Computed values

When Hf4GaC2Te (P-6m2, #187) is calculated with HSE06 hybrid DFT, the theoretical band gap is 0.00 eV.
When La2NP (P4/nmm) is calculated with DFT (PBEsol), the volume is 23.3 Å³ per atom.
We ran r2SCAN meta-GGA on K3Ag2AuAs2 (C2/m, #12) ((001)-plane biaxial strain: +2.4%) and found that its volume is 28.4 Å³ per atom.
We ran rev-vdW-DF2 on TiAg (P4/mmm, #123) and found that its volume is 16.6 Å³ per atom. Experiment gives TiAg (P4/mmm) a volume of 17.17 Å³/atom (diffraction).